| Formula | Space group | observed | Theory | Volume [Å³/atom] |
|---|---|---|---|---|
| monoclinic ZrSe₂ (zirconium diselenide) | P2₁/c | - | PET-MAD-S 1.6 (machine-learned potential) | 24 |
| Cd6S3TeSe2 | P31m | - | Stillinger-Weber (force field) | 27 |
| monoclinic In₃AsP₂ | Cc | - | GFN1-xTB (tight binding) | 27 |
| 4H-Ag | P63/mmc | volume = 18.04 Å³/atom (diffraction) | MACE-MPA-0 (machine-learned potential) | 18 |
| hexagonal Li₂SeS | P6₃mc | - | PBEsol | 17 |
| tetragonal Hg₂ZnCdTe₄ | I4̄2m | - | r²SCAN | 34 |
| orthorhombic Hf₃SiO₈ | Immm | - | MACE-MPA-0 (machine-learned potential) | 11 |
| Al3BN4 | Cm | - | PBE+D3(BJ) | 9 |